According to SCAN, rhombohedral PbSiAs2 (#160) has a V/N of 27.1 Å³ per atom.

According to DFT-PBE, rhombohedral Ni2H (#166) ([0001] axis strained uniaxially by -1%) has a V/N of 7.9 Å³ per atom.

At the PW91 level, hexagonal BiCd3NAs2 (#187) (at 3 GPa) shows a density of states N(E) averaged over approximately EF ± 0.2 eV of 0.216 states/eV per atom.

According to LAK, orthorhombic Bi2Li2Se3S (#44) has an average electron effective mass of 0.11 m₀.

At the MACE-MPA-0 (machine-learned potential) level, klockmannite copper(II) selenide shows a V/N of 20.6 Å³ per atom. When CuSe (P63/mmc) is measured, the volume is 19.31 Å³/atom (diffraction).

At the MACE-MPA-0 (machine-learned potential) level, rhombohedral Fe3TeO6 (#146) shows an elastic constant C44 of 36.75 GPa, a VRH Poisson's ratio of 0.298, a longitudinal wave velocity of the polycrystalline aggregate of 5.061 km s⁻¹, a shear sound speed (polycrystalline) of 2.715 km s⁻¹ and a Debye temperature from elastic wave velocities of 395.7 K.

According to DFT-PBE, HfW3C2 (P63/mmc) (remark: doubtful: it includes the strain energy of another functional's geometry) has a formation energy of 0.12 eV atom⁻¹.

At the optB86b-vdW level, cubic RuAl3Sc4 (#229) shows a calculated energy gap of 0.00 eV.

At the rSCAN level, Nb2CS MAX phase (#194) (remark: doubtful: it includes the strain energy of another functional's geometry) shows a formation energy of -0.99 eV atom⁻¹.

At the DFT (LDA) level, rhombohedral AlInAs2 (#160) (at 8 GPa) shows a V/N of 22.4 Å³ per atom.

At the DFT-PBEsol level, tetragonal Al4NiPt2Co (#107) shows a V/N of 13.1 Å³ per atom.

According to DFT-PBEsol, orthorhombic Ti2BaCaO6 (#25) has a V/N of 12.2 Å³ per atom.